Formula; Symmetry; Functional; V/N [Å³ per atom]; expt.
orthorhombic KLi2N2Ni2; Cmmm; r²SCAN+rVV10; 14.2; -
ScTiNi2Si2; P21/m; r²SCAN; 13.8; -
orthorhombic Cl2O5W2; Cmm2; r²SCAN+D4; 18.6; -
orthorhombic F4Li7NbO4; Fmm2; HSE06; 8.5; -
tetragonal AgLuS2; I4_1md; HSE06; 21.3; -
rhombohedral AlBr3Cl4Te; R3m; r²SCAN+D4; 35.0; -
tetragonal CaCu4Sn2; I4/mcm; r²SCAN; 17.8; -
epsilon-O5PV; Cc; r²SCAN+rVV10; 11.3; O5PV (Pnma): volume 11.87 Å³/atom (diffraction)
tetragonal BiKMn; P4/nmm; r²SCAN+rVV10; 30.6; -
orthorhombic HRb; Cmcm; HSE06; 25.7; HRb (Fm-3m): volume 27.50 Å³/atom (diffraction)
LaTiSi3; P63/mmc; r²SCAN; 19.3; -
tetragonal AlGeTc; P4/nmm; r²SCAN; 14.3; -
cubic AsPtTl; P2_13; r²SCAN; 22.1; -
cubic BiN; Fm-3m; r²SCAN; 16.8; -
orthorhombic B6C3Nb7; Cmmm; r²SCAN; 10.6; volume 10.53 Å³/atom (diffraction)
K2Mg8Cd9; R-3m; r²SCAN; 24.3; -